DFT results

hexagonal Au2ScHgSi2 (P-6m2, #187), under biaxial strain of +4.5% in the (0001) plane, other dimensions fixed / hybrid DFT (HSE06) (remark: without LO-TO splitting) / highest phonon wavenumber at q = 0 (without LO–TO splitting): 281 cm-1
monoclinic In3Cd3P3Se2S (Cm, #8), external pressure of 0.5 GPa / hybrid DFT (HSE06) (remark: without LO-TO splitting) / highest phonon wavenumber at q = 0 (without LO–TO splitting): 348 cm-1
Cu3As (P6322) / hybrid DFT (HSE06) (remark: without LO-TO splitting) / highest phonon wavenumber at q = 0 (without LO–TO splitting): 245 cm-1
Mn3Mo (Immm), -2.4% biaxial strain in the (001) plane / DFT-PBEsol (remark: without LO-TO splitting) / highest phonon wavenumber at q = 0 (without LO–TO splitting): 299 cm-1
tetragonal Cs4OCl2 (I4/mmm, #139) / SevenNet-l3i5 (machine-learned potential) (remark: without LO-TO splitting) / highest phonon wavenumber at q = 0 (without LO–TO splitting): 139 cm-1
cubic Au2CaSr (Fm-3m, #225) / DFT (LDA) (remark: without LO-TO splitting) / highest phonon wavenumber at q = 0 (without LO–TO splitting): 177 cm-1
trigonal RhHf2 (P-3m1, #164) / DFT (r2SCAN) (remark: without LO-TO splitting) / highest phonon wavenumber at q = 0 (without LO–TO splitting): 163 cm-1
MgLa2SnO6 (R-3), +2.4% uniaxial strain along [0001], other dimensions held / optPBE-vdW (remark: without LO-TO splitting) / highest phonon wavenumber at q = 0 (without LO–TO splitting): 622 cm-1 [experiment: unstrained MgLa2SnO6 (P21/c): highest zone-centre phonon 668.6 cm⁻¹ (powder, Raman)]
Ti2CuGe (P4/mmm), +1% biaxial strain in the (001) plane / DFT (r2SCAN) (remark: without LO-TO splitting) / highest phonon wavenumber at q = 0 (without LO–TO splitting): 324 cm-1
orthorhombic AlIn3P2Sb2 (Pmm2, #25), keeping the In3AlAs2Sb2 lattice / PET-OMat-S+D3(BJ) (machine-learned potential) (remark: without LO-TO splitting) / highest phonon wavenumber at q = 0 (without LO–TO splitting): 332 cm-1
rhombohedral Sn2Hg3Se4Te (R3m, #160) / PET-OMAD-S (machine-learned potential) (remark: without LO-TO splitting) / highest phonon wavenumber at q = 0 (without LO–TO splitting): 146 cm-1
rhombohedral InSbO3 (R3m, #160), external pressure of 1.5 GPa / DFT-PBEsol (remark: without LO-TO splitting) / highest phonon wavenumber at q = 0 (without LO–TO splitting): 675 cm-1
Sr2FeAuO6 (R-3) / MACE-MPA-0 (machine-learned potential) (remark: not the ground state; without LO-TO splitting) / highest phonon wavenumber at q = 0 (without LO–TO splitting): 551 cm-1
SrLiSF (P4/nmm) / DFT (r2SCAN) (remark: without LO-TO splitting) / highest phonon wavenumber at q = 0 (without LO–TO splitting): 470 cm-1
α-GeTe, +1% strain applied along the [11-20] axis / DFT (r2SCAN) (remark: without LO-TO splitting) / highest phonon wavenumber at q = 0 (without LO–TO splitting): 156 cm-1 [experiment: unstrained GeTe (R3m): highest zone-centre phonon 123 cm⁻¹ (Raman)]
monoclinic Nb4Zr (C2/m, #12) / DFT (r2SCAN) (remark: without LO-TO splitting) / highest phonon wavenumber at q = 0 (without LO–TO splitting): 167 cm-1
hexagonal TaN (P-62m, #189), +1.6% (0001) biaxial strain / DFT (r2SCAN) (remark: without LO-TO splitting) / highest phonon wavenumber at q = 0 (without LO–TO splitting): 655 cm-1
TlPd5As (P4/mmm) / hybrid DFT (HSE06) (remark: without LO-TO splitting) / highest phonon wavenumber at q = 0 (without LO–TO splitting): 231 cm-1
rutile-type IrO2, -2% strain applied along the [100] axis / PET-OMAD-S (machine-learned potential) (remark: without LO-TO splitting) / highest phonon wavenumber at q = 0 (without LO–TO splitting): 774 cm-1 [experiment: unstrained IrO2 (rutile, P42/mnm): highest zone-centre phonon 752 cm⁻¹ (A1g, highest of Raman-active modes only, Raman scattering)]
rhombohedral Sn2Au (R-3m, #166) / DFT (r2SCAN) (remark: without LO-TO splitting) / highest phonon wavenumber at q = 0 (without LO–TO splitting): 105 cm-1
cubic Cu4TiMg (F-43m, #216), keeping the MgHfCu4 lattice / DFT (r2SCAN) (remark: without LO-TO splitting) / highest phonon wavenumber at q = 0 (without LO–TO splitting): 311 cm-1
trigonal GaB2NP2 (P3m1, #156) / PET-OMAD-S (machine-learned potential) (remark: without LO-TO splitting) / highest phonon wavenumber at q = 0 (without LO–TO splitting): 892 cm-1
Cd4ZnSTe4 (R3m), -1% biaxial strain in the (11-20) plane / DFT (r2SCAN) (remark: without LO-TO splitting) / highest phonon wavenumber at q = 0 (without LO–TO splitting): 274 cm-1
GaAl2N2Sb (P21) / DFT-PBEsol (remark: without LO-TO splitting) / highest phonon wavenumber at q = 0 (without LO–TO splitting): 661 cm-1